DFT results

At the HISS level, a N substitutional on O (next to 2 Cd and 2 Zn) in orthorhombic ordered Cd0.2Zn0.8O [Imm2, no. 44] (1 in 15) shows a calculated maximum gap around the Fermi energy of 2.635 eV, a calculated energy of the lowest unoccupied state relative to the highest occupied state of 2.635 eV, a total spin moment per cell of 1 μ_B and a maximum site-projected spin moment of 0.679 μ_B.
According to r²SCAN, tetragonal Sc2GaAl3N6 [P4mm, no. 99] has a calculated maximum gap around the Fermi energy of 1.133 eV and a calculated energy of the lowest unoccupied state relative to the highest occupied state of 1.133 eV.
At the HSE level, tetragonal ordered Sn0.0625Si0.4375Ge0.5 [P-42m, no. 111] shows a calculated maximum gap around the Fermi energy of 1.038 eV and a calculated energy of the lowest unoccupied state relative to the highest occupied state of 1.038 eV.
When undoped Ag2CO3 (monoclinic, P21/m) is measured, the band gap is 2.5 eV. At the r²SCAN level, Sb substituting for Ag in Ag2CO3 [P21/m] (1 in 12) shows a calculated maximum gap around the Fermi energy of 0.746 eV and a calculated energy of the lowest unoccupied state relative to the highest occupied state of 0.746 eV.
According to SOGGA11-X, a neutral Zn-on-Mg antisite defect (site 3 of 3) in orthorhombic ordered Mg0.375Cd0.375Zn0.25O [Amm2, no. 38] (32-atom cell) has a calculated maximum gap around the Fermi energy of 3.918 eV and a calculated energy of the lowest unoccupied state relative to the highest occupied state of 3.918 eV.
At the GW (G0W0 from HSE06) level, a neutral S-on-Se antisite (site 3 of 3) in ZrPtSSe3 [Pm] (24-atom cell) shows a calculated maximum gap around the Fermi energy of 1.209 eV and a calculated energy of the lowest unoccupied state relative to the highest occupied state of 1.209 eV.
According to HSE, an As substitutional on S (site 2 of 3) in triclinic AlPS3Se [P1, no. 1] (1 in 18) has a calculated maximum gap around the Fermi energy of 1.817 eV, a calculated energy of the lowest unoccupied state relative to the highest occupied state of 1.817 eV, a total spin moment per cell of 1 μ_B and a maximum site-projected spin moment of 0.385 μ_B.
At the TASK level, a Se substitutional on Br in rhombohedral SnZrBr6 [R-3, no. 148] (1 in 24) shows a calculated maximum gap around the Fermi energy of 1.366 eV and a calculated energy of the lowest unoccupied state relative to the highest occupied state of 0.592 eV.
According to GGA-PBEsol, trigonal FrK2F3 [P-3m1, no. 164] has a calculated maximum gap around the Fermi energy of 5.249 eV and a calculated energy of the lowest unoccupied state relative to the highest occupied state of 5.249 eV.
According to TM, a neutral Cd-on-Zn antisite defect (site 1 of 5) in rhombohedral Cd2Zn5S6Se [R3m, no. 160] (42-atom cell) has a calculated maximum gap around the Fermi energy of 0.922 eV and a calculated energy of the lowest unoccupied state relative to the highest occupied state of 0.922 eV.
When undoped Zn3V2O8 (Cmce) is measured, the band gap is 2.96 eV (powder, UV-vis absorption edge with integrating sphere). At the HSE level, a H substitutional on O (4-fold site) in alpha-Zn3V2O8 (1 in 16) shows a calculated maximum gap around the Fermi energy of 2.497 eV, a calculated energy of the lowest unoccupied state relative to the highest occupied state of 1.752 eV, a total spin moment per cell of 1 μ_B and a maximum site-projected spin moment of 0.797 μ_B.
At the HSE level, triclinic Rb3GaF6 [P-1, no. 2] shows a calculated maximum gap around the Fermi energy of 8.025 eV and a calculated energy of the lowest unoccupied state relative to the highest occupied state of 8.025 eV.
According to HSE, Cd substituting for Si in SiN2 [Pa-3] (25% Cd) (remark: doubtful: the cells may be in different spin or electronic states, so their differences needn't come from the stated change) has a calculated maximum gap around the Fermi energy of 4.090 eV and a calculated energy of the lowest unoccupied state relative to the highest occupied state of 0.000 eV.
According to DD-r2SCANH, the neutral Ar interstitial in rhombohedral AuAlS2 [R-3m, no. 166] (64-atom cell) has a calculated maximum gap around the Fermi energy of 2.636 eV and a calculated energy of the lowest unoccupied state relative to the highest occupied state of 2.636 eV.
According to HISS, a Pt substitutional on Ge in monoclinic Sr2GeO4 [P2_1/c, no. 14] (1 in 4) (remark: doubtful) has a calculated maximum gap around the Fermi energy of 2.468 eV.
According to HSE12s+SOC, a neutral O interstitial in cubic K4Ta3BiO12 [Im-3m, no. 229] (40-atom cell) has a calculated maximum gap around the Fermi energy of 2.386 eV and a calculated energy of the lowest unoccupied state relative to the highest occupied state of 2.386 eV.
According to vdW-DF3-opt1, a neutral Al vacancy (site 4 of 5) in Ga2Al5As7 [R3m] (42-atom cell) has a calculated maximum gap around the Fermi energy of 0.568 eV and a calculated energy of the lowest unoccupied state relative to the highest occupied state of 0.000 eV.
At the HSE level, a Ru substitutional on Fe in tetragonal FeF3 [I4_1/amd, no. 141] (1 in 8) (remark: doubtful) shows a calculated maximum gap around the Fermi energy of 2.060 eV.
As measured, ZnSnSb2 (I-42d) has a band gap of 0.4 eV. According to AK13, ZnSnSb2 [I-42d] has a calculated maximum gap around the Fermi energy of 0.340 eV and a calculated energy of the lowest unoccupied state relative to the highest occupied state of 0.340 eV.
In experiments on undoped NiWO4 (wolframite, P2/c), the band gap is 2.97 eV. According to r²SCAN, an Au substitutional on Ni in wolframite NiWO4 (1 in 4) (remark: not the ground state) has a calculated maximum gap around the Fermi energy of 0.560 eV and a calculated energy of the lowest unoccupied state relative to the highest occupied state of 0.000 eV.
According to HSE, Rb3LaCl6 [R-3] has a calculated maximum gap around the Fermi energy of 6.632 eV and a calculated energy of the lowest unoccupied state relative to the highest occupied state of 6.632 eV.
At the HSE level, a P substitutional on O (site 2 of 2) in orthorhombic SrZrO3 [Pnma, no. 62] (8.33% P) shows a calculated maximum gap around the Fermi energy of 1.315 eV, a calculated energy of the lowest unoccupied state relative to the highest occupied state of 1.315 eV, a total spin moment per cell of 1 μ_B and a maximum site-projected spin moment of 0.529 μ_B.
According to HSE, a neutral O vacancy in Na2TlNbO4 [I-42m] (32-atom cell) (remark: doubtful) has a calculated maximum gap around the Fermi energy of 2.163 eV.
According to HISS, a neutral C vacancy defect in tetragonal NaBa4CuC2O10 [I-42m, no. 121] (36-atom cell) has a calculated maximum gap around the Fermi energy of 3.063 eV and a calculated energy of the lowest unoccupied state relative to the highest occupied state of 3.063 eV.
According to r²SCAN, monoclinic ordered Sc0.5Ga0.25Al0.25N [Cm, no. 8] has a calculated maximum gap around the Fermi energy of 2.672 eV and a calculated energy of the lowest unoccupied state relative to the highest occupied state of 2.672 eV.
At the AK13 level, triclinic In4Al3P2As5 [P1, no. 1] shows a calculated maximum gap around the Fermi energy of 1.784 eV and a calculated energy of the lowest unoccupied state relative to the highest occupied state of 1.784 eV.
At the rev-vdW-DF2 level, an As substitutional on Se (site 2 of 3) in trigonal ordered MoS0.5Se1.5 [P3m1, no. 156] (16.7% As) shows a calculated maximum gap around the Fermi energy of 0.316 eV and a calculated energy of the lowest unoccupied state relative to the highest occupied state of 0.000 eV.
According to mBEEF, rhombohedral MgCd5ZnTe7 [R3m, no. 160] has a calculated maximum gap around the Fermi energy of 1.260 eV and a calculated energy of the lowest unoccupied state relative to the highest occupied state of 1.260 eV.
At the DD-r2SCANH level, monoclinic ordered CuIn0.75Ga0.25O2 [P2/m, no. 10] shows a calculated maximum gap around the Fermi energy of 2.273 eV and a calculated energy of the lowest unoccupied state relative to the highest occupied state of 2.273 eV.
When undoped HgO (montroydite, Pnma) is measured, the band gap is 1.9 eV. According to GW (G0W0 from r2SCAN), a Cd substitutional on Hg in hexagonal HgO (1 in 12) has a calculated maximum gap around the Fermi energy of 2.336 eV and a calculated energy of the lowest unoccupied state relative to the highest occupied state of 2.336 eV.
Measurements on undoped SrTiO3 (perovskite, I4/mcm) find a band gap of 3.26 eV (single crystal, 3 K, optical absorption). According to HSE, a Se substitutional on Ti in tetragonal SrTiO3 [I4/mcm, no. 140] (1 in 8) has a calculated maximum gap around the Fermi energy of 2.041 eV and a calculated energy of the lowest unoccupied state relative to the highest occupied state of 2.041 eV.
At the HSE level, a neutral O vacancy defect (site 3 of 4) in monoclinic Gd2ZnO4 [C2/m, no. 12] (28-atom cell) shows a calculated maximum gap around the Fermi energy of 3.254 eV, a calculated energy of the lowest unoccupied state relative to the highest occupied state of 3.254 eV, a total spin moment per cell of 56 μ_B and a maximum site-projected spin moment of 6.929 μ_B.